First-principles data

## Al1 As1 B1 N1 in No. 160, ε = -3% along [0001], all other strain components zero
GGA-PBEsol results
theoretical E_gap: 0.3 eV

## sphalerite (ZnS), uniaxially strained by -1% along [111]
HSE06@PBE results
theoretical E_gap: 3.4 eV
measured: unstrained ZnS (F-43m): band gap = 3.7 eV (295 K, optical transmission)

## C1 Si2 Sn1 in No. 42, uniaxially strained by +1% along [001]
rev-vdW-DF2 results
theoretical E_gap: 0.0 eV

## ZB GaAs, P = 6 GPa
GW (G0W0@PBE) results
theoretical E_gap: 1.6 eV
measured: GaAs (sphalerite, F-43m) at ambient pressure: band gap = 1.42 eV (298 K)

## C2 Hf1 Si1 in No. 115, +2% (001) biaxial strain
r²SCAN results
remark: doubtful: the gap is so narrow that the bands may be crossed or inverted
theoretical E_gap: 0.0 eV

## strontiofluorite (SrF2), P = 12 GPa
HSE06@PBE results
theoretical E_gap: 9.9 eV

## SrS in Fm-3m, on the lattice of CaS
GW (G0W0@PBEsol) results
theoretical E_gap: 3.2 eV
measured: unstrained SrS (rock salt, Fm-3m): band gap = 4.3 eV (indirect)

## Ba1 Hg1 O2 in No. 166, -0.5% (0001) biaxial strain
PW91 results
theoretical E_gap: 2.4 eV

## HfNbTiN3 in I4mm
r2SCAN+SOC results
theoretical E_gap: 0.0 eV

## Ta2 W1 in No. 164
BLYP results
theoretical E_gap: 0.0 eV

## LiRhIn2 in Fm-3m
GGA-PBEsol results
theoretical E_gap: 0.0 eV

## wurtzite Si0.5Ge0.5, +2.4% (0001) biaxial strain
HSE results
theoretical E_gap: 0.7 eV
measured: Si0.5Ge0.5 (alloy, amorphous): optical gap = 1.43 eV (film, hydrogenated a-Si,Ge:H, about 50 at.% Ge, magnetron sputtered, Tauc plot)

## Al1 B1 P2 in No. 156
HSE06@PBE results
theoretical E_gap: 1.1 eV

## half-Heusler HfNiSn in No. 216
GGA-PBE results
theoretical E_gap: 0.4 eV
measured: band gap = 0.49 eV (roughly, above 200 K, from the activation of conduction, on a single crystal)

## Ge1 O2 in No. 141
HSE results
theoretical E_gap: 4.3 eV
measured: Ge1 O2 (rutile, P42/mnm): optical gap = 5.35 eV (direct-allowed transition)

## half-Heusler ScNiSb, +2.25% (001) biaxial strain
GW (G0W0@PBE) results
theoretical E_gap: 0.5 eV
measured: unstrained ScNiSb (F-43m): band gap = 0.38 eV (Arrhenius fit of resistivity)

## Au2S in Pn-3m
HSE06@PBE results
theoretical E_gap: 2.7 eV

## wurtzite BP, +2% (0001) biaxial strain
GFN1-xTB (tight binding) results
theoretical E_gap: 2.6 eV
measured: unstrained BP (F-43m): band gap = 2.0 eV (300 K)

## InAl2PAs2 in I-4m2, +1.5% biaxial strain in the (001) plane
GW (G0W0@PBE) results
theoretical E_gap: 1.9 eV

## Al2PAs in P3m1, +3.6% biaxial strain in the (0001) plane
LDA results
theoretical E_gap: 1.2 eV

## K3Sb in P63/mmc
HSE06@PBE results
theoretical E_gap: 1.0 eV
measured: band gap = 1.1 eV (α)

## GaAl2P3 in Imm2
HSE06@PBE results
theoretical E_gap: 2.3 eV

## wulfenite (PbMoO4) in No. 88
HSE06@PBE results
theoretical E_gap: 3.8 eV

## antifluorite Na2S in Fm-3m
r2SCAN+D4 results
theoretical E_gap: 3.2 eV